DFT results

compound	symmetry	case	method	remark	result	expt.
monoclinic Ba3SrHf2Se8 (barium strontium hafnium selenide)	Pm, #6	-	r2SCAN meta-GGA	-	E_f -1.99 eV per atom	-
Cs2KMoBr6	Fm-3m	-	optPBE-vdW	-	magnetic moment 0.30 μB/atom	-
CeH2P2O6	-	free-standing 2D crystal	HISS	-	theoretical widest band gap in the vicinity of the Fermi level 4.311 eV; theoretical ε(lowest unoccupied) − ε(highest occupied) 4.311 eV	-
NbS2F2	P-1	sheet, 2 layers	HSE06+D3	-	energy of cleavage 0.23 J m-2	-
tetragonal intermetallic Sr2Au3ZnGa4	P-4m2, #115	neutral V_{Sr} defect, periodic cell with 40 atoms	vdW-DF2	-	electronic density of states near the Fermi level (within about 0.4 eV) 0.478 states/eV per atom	-
rhombohedral intermetallic Ti2Co3Sn2	R3m, #160	Ni_{Co} defect (site 3 of 3), 1 of 12 replaced	r2SCAN meta-GGA	-	electronic density of states near the Fermi level (within about 0.4 eV) 0.506 states/eV per atom; spin polarization ratio near the Fermi energy 34.01 %; total spin moment ms of the cell 5.016 Bohr magnetons; highest spin moment of any atom 1.231 Bohr magnetons	-
tetragonal Sc2NiAl4Ge2 (scandium nickel aluminum germanide)	I4/mmm, #139	(001) slab, 9.3 Å thick film	vdW-DF3-opt1	-	work function φ 3.47 eV	-
hexagonal Pt2Si3 (platinum silicide)	P63/mmc, #194	Fe_{Si} defect (6-fold site), with 16.7% iron	MS2	-	electronic density of states near the Fermi level (within about 0.4 eV) 0.370 states/eV per atom; spin polarization ratio near the Fermi energy 0.65 %; total spin moment ms of the cell 2.994 Bohr magnetons; highest spin moment of any atom 3.043 Bohr magnetons	-
hexagonal intermetallic Mg3Au	P63cm, #185	Cu_{Au} defect, 1 of 6 replaced	BLYP	-	electronic density of states near the Fermi level (within about 0.4 eV) 0.314 states/eV per atom	-
tetragonal intermetallic Ti5MoZn4	P4/mmm, #123	-	r2SCAN meta-GGA	-	E_f -0.23 eV per atom	-
rhombohedral intermetallic Pd6AuIn8	R-3, #148	neutral Au_{Pd} defect, 30-atom supercell, referenced to the pure elements	DFT (PBEsol)	-	E_form 0.55 eV	-
cubic Zr4Co7Ge6 (zirconium cobalt germanide)	Im-3m, #229	Cd_{Zr} defect, 1 of 8 replaced	HSE06 hybrid DFT	-	substitution energy E_sub 2.32 eV	-
TiNbMnRu	P4mm	-	DFT (PBEsol)	-	electronic density of states near the Fermi level (within about 0.4 eV) 0.410 states/eV per atom	-
orthorhombic In4GaN5 (indium gallium nitride)	Imm2, #44	(100) slab, 6.9 Å thick film	r2SCAN meta-GGA	-	electron affinity χ 4.54 eV	-
MgMn2P2O8F2	P-1	neutral Mn vacancy (site 1 of 2), 30-atom cell	r2SCAN+rVV10	-	theoretical widest band gap in the vicinity of the Fermi level 0.881 eV; theoretical ε(lowest unoccupied) − ε(highest occupied) 0.881 eV	-
zircon-type ScAsO4	I41/amd	-	PET-MAD-S 1.6 (machine-learned potential)	-	G_Hill 74.32 GPa; Young's modulus (Voigt–Reuss–Hill average) 192.1 GPa; elastic stiffness constant C11 255.7 GPa; elastic stiffness constant C12 56.69 GPa; elastic stiffness constant C13 112.7 GPa; elastic stiffness constant C33 354.5 GPa	-
cubic Ba2WInO6 (barium tungsten indium oxide)	Fm-3m, #225	La_{Ba} defect, 1 of 8 replaced	DFT (PBEsol)	-	substitution energy E_sub 0.61 eV	-
monoclinic WTaAs3 (tungsten tantalum arsenide)	C2/m, #12	(100) slab, 16.6 Å thick film	HSE06 hybrid DFT	-	theoretical band gap 0.00 eV	-
ScGaAl2O6	P-3m1	(10-10) surface, 10.9 Å film	DFT (PBEsol)	-	electron affinity χ 3.70 eV	-
LaCuO3	R-3c	-	r2SCAN meta-GGA	-	a-axis lattice constant 5.487 Å; lattice parameter c 13.18 Å	a = 5.499, c = 13.217 Å (diffraction)
cubic sodium tetraselenophosphate	-	Sb_{Se} defect, 1 of 16 replaced	B1WC	-	theoretical widest band gap in the vicinity of the Fermi level 0.822 eV; theoretical ε(lowest unoccupied) − ε(highest occupied) 0.000 eV; total spin moment ms of the cell 1 Bohr magnetons; highest spin moment of any atom 0.448 Bohr magnetons	-
Y5Ru4Ga	P4/mmm	(101) surface, 13.3 Å film	r2SCAN+SOC	-	work function φ 3.54 eV	-
PtBiSe	P213	(001) surface, 6.4 Å film	PET-MAD-S 1.6 (machine-learned potential)	-	surface energy γ 0.50 J m-2	-
L21 ScAg2In	-	neutral In_{Ag} defect, periodic cell with 64 atoms	DFT (PBEsol)	doubtful	electronic density of states near the Fermi level (within about 0.4 eV) 0.412 states/eV per atom	-